| Formula | Symmetry | System | Theory | Calculated band gap [eV] | expt. |
|---|---|---|---|---|---|
| tetragonal Mg2ZnO3 | #139 | (001) in-plane biaxial strain of -0.75% | hybrid DFT (HSE06) | 4.26 | - |
| hexagonal TaWSe2Te2 | #187 | +1.5% (0001) biaxial strain, out-of-plane dimension fixed | PBE+D3(BJ) | 0.00 | - |
| monoclinic Ge2CO6 | #5 | - | DFT (PBE) | 3.36 | - |
| trigonal ScAl3O6 | #164 | - | HSEsol | 5.96 | - |
| Sr2TiNbO6 | P4/mmm | -1.5% uniaxial strain along [100] | DFT (PBEsol) | 0.00 | - |
| rhombohedral CrWCN | #160 | - | AM05 | 0.00 | - |
| cubic perovskite LaAlO3 | - | uniaxial [110] strain of -1% | PBE+D4 | 3.19 | unstrained LaAlO3 (perovskite): band gap = 5.6 eV (d-state bandgap) |
| Sc5N4P | C2/m | -1% uniaxial strain along [010] | DFT (PBE) | 0.00 | - |
| ZrTiO4 | Pmmn | - | DFT (PBE) | 2.26 | ZrTiO4 (alloy, Pbcn): band gap = 3.65 eV (diffuse reflectance at room temperature) |
| trigonal InGaP2 | #156 | uniaxial [0001] strain of +1% | GW (G₀W₀@PBE) | 1.26 | unstrained InGaP2 (alloy, F-43m): band gap = 1.9 eV (295 K) |
| cuprite (Cu2O) | - | - | PBE0 | 2.64 | band gap = 2.1 eV (direct) |
| orthorhombic SnGeO4 | #65 | - | hybrid DFT (HSE06) | 2.36 | - |